crystal	symmetry	case	expt.	theory	remark	result
NbWMo₂Se₈ (niobium tungsten molybdenum selenide)	P3m1, No. 156	under 6 GPa pressure	-	PBE+D3(BJ)	-	lattice constant a 3.247 Å; lattice constant c 24.16 Å; density 8.281 g/cm³; mean distance to the nearest neighbour 2.520 Å; shortest distance from Se to its first shell of neighbours 2.508 Å; longest distance from Se to its first shell of neighbours 2.546 Å
Ni-Hg-Ga compound Ni₅Hg₄Ga	P4/m, No. 83	-	-	PET-OMat-S (machine-learned potential)	-	elastic constant C44 47.84 GPa
CaBe2Ge2-type LaNi₂As₂	-	-	-	DFT (PBE)	-	density of states within about 0.2 eV of the Fermi level 0.439 states/eV per atom
AlTaSe₂Te₂	-	two-dimensional structure	-	DFT (PBEsol)	-	lattice constant a 3.396 Å; lattice constant b 6.752 Å; mean distance to the nearest neighbour 2.610 Å; height between the outermost atoms 3.429 Å; shortest distance from Te to its first shell of neighbours 2.798 Å; longest distance from Te to its first shell of neighbours 2.877 Å
SeS₂	C2, No. 5	(010) biaxial strain, ε = -1%	-	PBE0	-	calculated band gap 2.83 eV
PtPd₃Si₄ (platinum palladium silicide)	P4mm, No. 99	-	-	PET-OMat-S (machine-learned potential)	-	formation energy -0.51 eV/atom
Ta3V	P2/m	-1.6% biaxial strain in the (001) plane	-	DFT-LDA	-	density of states within about 0.2 eV of the Fermi level 1.451 states/eV per atom
HfSnO₄ (hafnium tin oxide)	P2/c, No. 13	-	-	DFT (PBE)	-	density 8.030 g/cm³; mean distance to the nearest neighbour 2.063 Å; lattice constant a 4.865 Å; lattice constant b 5.806 Å; lattice constant c 5.290 Å; β of the conventional cell 91.02 °
Cs₂OsBr₆ (cesium osmium bromide)	Fm3̄m, No. 225	-	-	DFT (PBEsol)	-	formation energy -1.10 eV/atom
NbPtS2Se2	P2/m	-	-	PBE+D3(BJ)	-	mean distance from the Nb site to its 6 nearest neighbours 2.515 Å
TiZrO₄ (titanium zirconium oxide)	Cmmm, No. 65	-	TiZrO4 (alloy, Pbcn): band gap 3.65 eV (diffuse reflectance at room temperature)	DFT (r2SCAN)	-	calculated band gap 2.44 eV
Y₄AsO₄Cl	P2/m, No. 10	+0.5% uniaxial strain parallel to [010]	-	DFT (r2SCAN)	-	calculated band gap 1.29 eV
HfWB (hafnium tungsten boride)	P3m1, No. 156	-	-	WC	-	density of states within about 0.2 eV of the Fermi level 0.798 states/eV per atom; mean Fermi velocity 3.294 10⁵ m/s
L10 NiCu	-	(001) biaxial strain, ε = -2.4%	-	EAM (force field)	-	volume 11.3 Å³/atom
ZrGeO₄	Cmmm, No. 65	-	-	hybrid DFT (HSE06)	-	calculated band gap 3.08 eV
MgZn2S3	Cm	Cm order	-	PET-OMat-S (machine-learned potential)	-	volume 21.2 Å³/atom
Pd-Cu-In compound PdCuIn	P3m1, No. 156	-	-	RPBE	-	formation energy -0.17 eV/atom
Mo-Cr-Ga compound Mo₃Cr₃Ga₂	R32, No. 155	-	-	DFT (PBEsol)	-	density 9.061 g/cm³; mean distance to the nearest neighbour 2.431 Å; lattice constant a 6.721 Å; lattice constant c 8.198 Å; mean distance from the Ga site to its 12 nearest neighbours 2.654 Å
Sr₂CaHf₂O₇ (strontium calcium hafnium oxide)	I4mm, No. 107	using the Sr₂CaTi₂O₇ cell parameters	-	PBE+U	-	hole mass (harmonic mean over directions) 1.293 m_e
SnPbTeSe	P1, No. 1	-	-	PET-OMAD-S (machine-learned potential)	-	formation energy -0.39 eV/atom
Ga₇As₆Sb	I4̄m2, No. 119	(001) biaxial strain, ε∥ = +1.6%, ε⊥ = 0	-	PET-OMat-S (machine-learned potential)	-	energy relative to the unstrained cell 4.942 meV/atom; mean in-plane stress, positive in tension 1.936 GPa
α-Ga2O3	R-3c	-	Ga2O3 (alpha (corundum, rhombohedral), R-3c): electron mass 0.316 m_e (film, along c, infrared ellipsometry)	DFT (PBEsol)	-	electron effective mass 0.23 m_e
TiIrSi₄ (titanium iridium silicide)	Amm2, No. 38	-	-	DFT (r2SCAN)	-	density of states within about 0.2 eV of the Fermi level 0.425 states/eV per atom
Cr-Ta compound CrTa	Cmmm, No. 65	using the GaTa cell parameters	-	DFT (PBEsol)	-	magnetic moment 0.00 μB/atom
ZrTaVSi6	P2	-	-	DFT (PBEsol)	-	density of states within about 0.2 eV of the Fermi level 0.267 states/eV per atom
Ti-W-Ir compound Ti₃W₃Ir₂	Pmm2, No. 25	-	-	MACE-MPA-0 (machine-learned potential)	-	volume 15.4 Å³/atom
Bi2TeSe	P3m1	-1.5% uniaxial strain along [1-100]	-	GFN1-xTB (tight binding)	-	energy relative to the unstrained cell 0.785 meV/atom; uniaxial stress, positive in tension -0.579 GPa
trigonal Se	-	-	-	revPBE	doubtful: it includes the strain energy of another functional's geometry	energy relative to the C2/m structure -149.0 meV/atom
ZrSiC₂	P3m1, No. 156	-	-	DFT (PBE)	-	volume 13.5 Å³/atom
KRbAu₂O₄ (potassium rubidium gold oxide)	Amm2, No. 38	(001) biaxial strain, ε = -2%	-	DFT (PBEsol)	-	energy relative to the unstrained cell 5.123 meV/atom; mean in-plane stress, positive in tension -1.805 GPa
InGaSTe	Pm, No. 6	-	-	PBE+D4	doubtful: it includes the strain energy of another functional's geometry	formation energy -0.35 eV/atom
CdMnCl₄ (cadmium manganese chloride)	-	two-dimensional structure, isotropic in-plane strain of +2.4%	-	PBEsol+U	-	largest spin moment on one atom 4.650 μB; energy relative to the unstrained cell 5.722 meV/atom; mean in-plane stress, positive in tension 0.950 N/m